Na-Zn-Sn compound Na6ZnSn2 [C2/m], (010)-plane biaxial strain: -1.6%
functional: DFT-r2SCAN
unit cell dimension a: 9.841 angstrom
unit-cell parameter b: 5.471 angstrom
c: 9.136 angstrom
mass density: 3.005 g/cm3
mean distance to the closest neighbouring atom: 2.942 angstrom
smallest first-neighbour distance of zinc: 2.550 angstrom
lab value: Na6ZnSn2 (C2/m): a = 10.077, b = 5.473, c = 9.316 Å (single crystal, 293 K, single-crystal X-ray diffraction, on the paper's own axes)

AsMn2Na2Sb [P4mm], [110] axis strained uniaxially by -1.2%
functional: DFT-PBEsol
unit cell dimension a: 4.140 angstrom
c: 7.273 angstrom
mass density: 4.695 g/cm3
mean distance to the closest neighbouring atom: 2.722 angstrom
smallest first-neighbour distance of sodium: 3.075 angstrom
longest center-to-vertex distance in the Na coordination polyhedron: 3.635 angstrom

HfS2Te, two-dimensional structure
functional: DFT-PBE
unit cell dimension a: 3.764 angstrom
unit-cell parameter b: 5.119 angstrom
mean distance to the closest neighbouring atom: 2.583 angstrom
z_max − z_min of the atomic positions: 6.676 angstrom

V-Co-Ni-Ga compound VCo8Ni3Ga4 [R-3m]
functional: DFT-PBE
unit cell dimension a: 4.033 angstrom
c: 39.50 angstrom

InGaAl2N4 (indium gallium aluminum nitride) [P3m1]
functional: DFT-PBE
unit cell dimension a: 3.254 angstrom
c: 10.64 angstrom
mass density: 5.010 g/cm3
mean distance to the closest neighbouring atom: 1.946 angstrom

ordered AlAs0.5P0.5 [P-4m2]
functional: DFT-PBE
unit cell dimension a: 3.972 angstrom
c: 5.616 angstrom
mass density: 2.996 g/cm3
mean distance to the closest neighbouring atom: 2.418 angstrom
smallest first-neighbour distance of aluminum: 2.403 angstrom
longest center-to-vertex distance in the Al coordination polyhedron: 2.462 angstrom

Cs2LiLuCl6 (cesium lithium lutetium chloride) [R-3m]
functional: DFT (LDA)
unit cell dimension a: 7.121 angstrom
c: 35.42 angstrom
mass density: 4.230 g/cm3
mean distance to the closest neighbouring atom: 2.689 angstrom
smallest first-neighbour distance of chlorine: 2.419 angstrom
longest center-to-vertex distance in the Cl coordination polyhedron: 2.591 angstrom

BaSrTi2O6 (barium strontium titanium oxide) [P4/mmm]
functional: DFT-PBEsol
unit cell dimension a: 3.931 angstrom
c: 7.859 angstrom
mass density: 5.697 g/cm3
mean distance to the closest neighbouring atom: 2.117 angstrom

Sn3Se5S, sheet
functional: DFT-PBE
unit cell dimension a: 6.640 angstrom
mean distance to the closest neighbouring atom: 2.682 angstrom
z_max − z_min of the atomic positions: 3.204 angstrom
smallest first-neighbour distance of selenium: 2.725 angstrom
longest center-to-vertex distance in the Se coordination polyhedron: 2.745 angstrom

TiMn4Fe3O12 [Im-3]
functional: PBE+U
unit cell dimension a: 7.435 angstrom

CuSnO2 (copper tin oxide) [P4mm], pressure: 2 GPa
functional: r2SCAN+D3(BJ)
unit cell dimension a: 3.789 angstrom
c: 4.089 angstrom
mass density: 6.061 g/cm3
mean distance to the closest neighbouring atom: 2.002 angstrom

8H-CSi, (0001)-plane biaxial strain: +0.8%
functional: DFT-PBE
unit cell dimension a: 3.125 angstrom
c: 20.24 angstrom
mass density: 3.111 g/cm3
mean distance to the closest neighbouring atom: 1.904 angstrom
smallest first-neighbour distance of silicon: 1.902 angstrom
longest center-to-vertex distance in the Si coordination polyhedron: 1.911 angstrom
lab value: unstrained CSi (8H, P63mc): a = 3.079, c = 20.147 Å (300 K); unstrained CSi (trigonal): density = 3217 kg/m³ (293 K)

BaHfInGe2 (barium hafnium indium germanide) [Cmmm]
functional: DFT-PBE
unit cell dimension a: 11.22 angstrom
unit-cell parameter b: 11.58 angstrom
c: 3.949 angstrom
mass density: 7.457 g/cm3
mean distance to the closest neighbouring atom: 2.845 angstrom

In4Ga3As7 [R3m], -1% biaxial strain in the (0001) plane
functional: DFT-PBEsol
unit cell dimension a: 4.135 angstrom
c: 72.24 angstrom
mass density: 5.556 g/cm3
mean distance to the closest neighbouring atom: 2.515 angstrom
smallest first-neighbour distance of arsenic: 2.446 angstrom
longest center-to-vertex distance in the As coordination polyhedron: 2.632 angstrom

InGaPAs [Pmm2]
functional: DFT-PBE
unit cell dimension a: 4.111 angstrom
unit-cell parameter b: 4.138 angstrom
c: 5.880 angstrom
mass density: 4.821 g/cm3
mean distance to the closest neighbouring atom: 2.486 angstrom
smallest first-neighbour distance of phosphorus: 2.437 angstrom

Ti2WNiSi4 (titanium tungsten nickel silicide) [Pm], (100)-plane biaxial strain: -1%
functional: DFT-PBEsol
unit cell dimension a: 5.023 angstrom
unit-cell parameter b: 3.618 angstrom
c: 6.027 angstrom
mass density: 6.881 g/cm3
mean distance to the closest neighbouring atom: 2.402 angstrom
smallest first-neighbour distance of nickel: 2.300 angstrom

ZrMoPt4Si6 (zirconium molybdenum platinum silicide) [Pm], [001] axis strained uniaxially by -1.5%
functional: DFT-PBEsol
unit cell dimension a: 5.514 angstrom
unit-cell parameter b: 3.576 angstrom
c: 9.213 angstrom
mass density: 10.38 g/cm3
mean distance to the closest neighbouring atom: 2.453 angstrom
smallest first-neighbour distance of silicon: 2.404 angstrom

AgMn4O8 [R-3m]
functional: DFT-PBEsol
unit cell dimension a: 5.660 angstrom
c: 17.03 angstrom
mass density: 4.803 g/cm3
mean distance to the closest neighbouring atom: 1.947 angstrom
smallest first-neighbour distance of silver: 2.454 angstrom
longest center-to-vertex distance in the Ag coordination polyhedron: 2.454 angstrom

HfTi2NbSi4 [Pmmm]
functional: DFT-r2SCAN
unit cell dimension a: 3.657 angstrom
unit-cell parameter b: 4.497 angstrom
c: 7.567 angstrom
mass density: 6.398 g/cm3
mean distance to the closest neighbouring atom: 2.620 angstrom
smallest first-neighbour distance of niobium: 2.605 angstrom

ordered W0.5Mo0.5Te2, two-dimensional structure
functional: DFT-PBEsol
unit cell dimension a: 3.494 angstrom
unit-cell parameter b: 6.052 angstrom
mean distance to the closest neighbouring atom: 2.706 angstrom
z_max − z_min of the atomic positions: 3.613 angstrom

N3O4Sc3Ti2 [Immm]
functional: DFT-PBEsol
unit cell dimension a: 3.585 angstrom
unit-cell parameter b: 3.922 angstrom
c: 18.93 angstrom
mass density: 4.200 g/cm3
mean distance to the closest neighbouring atom: 1.961 angstrom

Li2TaNbO6 (lithium tantalum niobium oxide) [R3], pressure: 12 GPa
functional: DFT-PBEsol
unit cell dimension a: 5.077 angstrom
c: 13.32 angstrom
mass density: 6.432 g/cm3
mean distance to the closest neighbouring atom: 1.908 angstrom
smallest first-neighbour distance of tantalum: 1.891 angstrom
longest center-to-vertex distance in the Ta coordination polyhedron: 2.068 angstrom

Nd2Ir2O7 (neodymium iridium oxide) [Fd-3m]
functional: DFT-PBE
unit cell dimension a: 10.41 angstrom
mass density: 9.238 g/cm3
mean distance to the closest neighbouring atom: 2.094 angstrom
smallest first-neighbour distance of neodymium: 2.254 angstrom
longest center-to-vertex distance in the Nd coordination polyhedron: 2.530 angstrom
lab value: a = 10.386 Å (single crystal, powder and single-crystal XRD)

HfPtTe4 (hafnium platinum telluride) [P2/m], pressure: 2 GPa
functional: r2SCAN+D3(BJ)
unit cell dimension a: 6.152 angstrom
unit-cell parameter b: 3.979 angstrom
c: 6.681 angstrom
mass density: 8.978 g/cm3
mean distance to the closest neighbouring atom: 2.745 angstrom
smallest first-neighbour distance of tellurium: 2.696 angstrom

CoSnH3 (cobalt tin hydride) [Cmcm], [001] axis strained uniaxially by -1.5%
functional: PBE+D3(BJ)
unit cell dimension a: 3.253 angstrom
unit-cell parameter b: 13.18 angstrom
c: 4.614 angstrom
mass density: 6.066 g/cm3
mean distance to the closest neighbouring atom: 1.480 angstrom
smallest first-neighbour distance of hydrogen: 0.924 angstrom

ordered MoS1.5Se0.5 [C2/m], (100)-plane biaxial strain: +0.8%
functional: PBE+D3(BJ)
unit cell dimension a: 25.09 angstrom
unit-cell parameter b: 3.205 angstrom
c: 5.547 angstrom
mass density: 5.594 g/cm3
mean distance to the closest neighbouring atom: 2.424 angstrom
smallest first-neighbour distance of sulfur: 2.401 angstrom

In5GaN6 (indium gallium nitride) [P3m1], (0001)-plane biaxial strain: -3%
functional: DFT-PBEsol
unit cell dimension a: 3.375 angstrom
c: 17.32 angstrom
mass density: 7.074 g/cm3
mean distance to the closest neighbouring atom: 2.075 angstrom
smallest first-neighbour distance of nitrogen: 1.920 angstrom
longest center-to-vertex distance in the N coordination polyhedron: 2.167 angstrom

MgZnSe2 [P3m1], P3m1 order with 38% unlike pairs
functional: DFT (LDA)
unit cell dimension a: 4.039 angstrom
c: 26.63 angstrom
mass density: 4.373 g/cm3
mean distance to the closest neighbouring atom: 2.453 angstrom

Mn2InAsO6 [Cmcm]
functional: PBE+U
unit cell dimension a: 8.435 angstrom
unit-cell parameter b: 12.70 angstrom
c: 5.697 angstrom

Fe-Ni compound Fe5Ni3 [C222], (001)-plane biaxial strain: +2%
functional: DFT-PBEsol
unit cell dimension a: 5.027 angstrom
unit-cell parameter b: 7.319 angstrom
c: 4.874 angstrom
mass density: 8.431 g/cm3
mean distance to the closest neighbouring atom: 2.421 angstrom
smallest first-neighbour distance of nickel: 2.405 angstrom

Cd4SSeTe2 [P3m1], +2% uniaxial strain along [0001]
functional: DFT-PBEsol
unit cell dimension a: 4.376 angstrom
c: 14.68 angstrom
mass density: 5.565 g/cm3
mean distance to the closest neighbouring atom: 2.667 angstrom
smallest first-neighbour distance of cadmium: 2.534 angstrom
longest center-to-vertex distance in the Cd coordination polyhedron: 2.834 angstrom

BiSb5Se3Te6, sheet, +0.75% uniaxial strain along a shortest lattice vector
functional: DFT-PBEsol
unit cell dimension a: 4.206 angstrom
unit-cell parameter b: 21.69 angstrom
mean distance to the closest neighbouring atom: 2.971 angstrom
z_max − z_min of the atomic positions: 7.085 angstrom
smallest first-neighbour distance of selenium: 2.988 angstrom
longest center-to-vertex distance in the Se coordination polyhedron: 3.044 angstrom